Calculated properties

rhombohedral ZrVO$_3$ (R-3, #148) | r2SCAN+U | calculated min. direct gap 2.00 eV
monoclinic Ba$_{12}$Lu$_5$Bi$_9$O$_{42}$ (C2/m, #12) | r2SCANh | calculated min. direct gap 1.03 eV
BaYO4B (P-6) | r2SCAN meta-GGA | calculated min. direct gap 4.44 eV
spinel ZnCo$_2$O$_4$, non-spin-polarized | HSE06 hybrid DFT | calculated min. direct gap 4.06 eV | density ρ 6.29 g/cm^3 [observed: ZnCo2O4 (Fd-3m): band gap = 1.3 eV (film, x-ray photoemission and absorption with optical spectroscopy)]
hexagonal FeIn$_2$Al$_2$O$_6$N (P6$_3$mc, #186) | r2SCAN+U | calculated min. direct gap 2.13 eV
monoclinic Pb$_2$RhOsO$_6$ (C2/m, #12) | HSE06 hybrid DFT | calculated min. direct gap 1.30 eV
SrFeVO5 (C2/c) | r2SCAN+U | calculated min. direct gap 2.21 eV
CaB2H8 (Pmna) | HSE06 hybrid DFT | calculated min. direct gap 1.72 eV
tetragonal Li$_2$MgO$_2$ (I-42d, #122) | r2SCAN meta-GGA | calculated min. direct gap 4.64 eV
Mg2Zr5O12 (P-1) | HSE06 hybrid DFT | calculated min. direct gap 5.72 eV
hexagonal Cs$_6$Pb$_3$SnTe (P6$_3$mc, #186) | HSE06 hybrid DFT | calculated min. direct gap 1.36 eV
monoclinic CrMoF$_7$ (C2, #5) | r2SCAN+U+rVV10 | calculated min. direct gap 2.33 eV
rhombohedral Ca$_3$LaAs$_3$ (R3c, #161) | HSE06 hybrid DFT | calculated min. direct gap 1.60 eV | bandgap calculated with spin–orbit coupling (SOC) 0.97 eV
monoclinic Li$_2$AuSiO$_4$ (C2/c, #15) | HSE06 hybrid DFT | calculated min. direct gap 2.17 eV
Ca2NF (R-3m) | HSE06 hybrid DFT | calculated min. direct gap 3.10 eV
orthorhombic BaLa$_2$MnO$_6$ (Cmcm, #63) | r2SCAN+U | calculated min. direct gap 1.41 eV
triclinic Cs$_{10}$CrAs$_{14}$O$_4$I$_2$ (P1, #1), non-spin-polarized | r2SCAN+rVV10 | calculated min. direct gap 0.37 eV
monoclinic SbI$_3$F$_6$ (C2, #5) | optB86b-vdW | calculated min. direct gap 1.45 eV
CuSc2O4 (P2/c) | r2SCAN meta-GGA | calculated min. direct gap 1.64 eV
Rb2SnO3 (Cmcm) | HSE06 hybrid DFT | calculated min. direct gap 3.94 eV | density ρ 4.84 g/cm^3 | decomposition energy ΔE$_d$ (compound minus competing phases) -39 meV atom⁻¹
TeSeO4 (Pmc21) | HSE06 hybrid DFT | calculated min. direct gap 4.20 eV
triclinic ordered Ga$_{0.75}$Al$_{1.25}$O$_3$ (P-1, #2), non-spin-polarized | r2SCANh | calculated min. direct gap 6.38 eV | density ρ 5.03 g/cm^3
rhombohedral Bi$_2$SnSe$_4$ (R-3m, #166) | r2SCAN+rVV10 | calculated min. direct gap 0.57 eV
trigonal Cu$_2$ReCl$_6$ (P-31c, #163) | HSE06 hybrid DFT | calculated min. direct gap 2.34 eV